Al3V3N8 [P-6]; PBE; volume per atom: 12.8 Å³/atom
CCr2 [P-3m1]; PBE; volume per atom: 9.8 Å³/atom
Ba2SnPbO6 [P4/mmm]; BLYP; volume per atom: 16.8 Å³/atom
WNbC2 [R-3m]; PBE; volume per atom: 10.8 Å³/atom
hexagonal Ni2In, 12 GPa; MACE-MPA-0 (machine-learned potential); volume per atom: 13.1 Å³/atom; vs lab value: Ni2In (P63/mmc) at ambient pressure: volume 12.97 Å³/atom (diffraction)
Sc4InGaN6 [Pm]; r2SCAN; volume per atom: 11.3 Å³/atom
Na2PO8I [P3]; SevenNet-0 (machine-learned potential); volume per atom: 28.4 Å³/atom
BaPbZr2O6 [P4/mmm], -1% (001) biaxial strain; PBE; volume per atom: 14.7 Å³/atom
Pt4Au3Ag2Sn3 [P-3m1]; MACE-MPA-0 (machine-learned potential); volume per atom: 18.5 Å³/atom
alpha-quartz silica; PBE; volume per atom: 13.4 Å³/atom; vs lab value: volume 12.56 Å³/atom (diffraction)
LaBiAl2O6 [P42/mcm], at 4 GPa; r2SCAN; volume per atom: 10.6 Å³/atom
SbBN2 [P-3m1]; LDA; volume per atom: 13.7 Å³/atom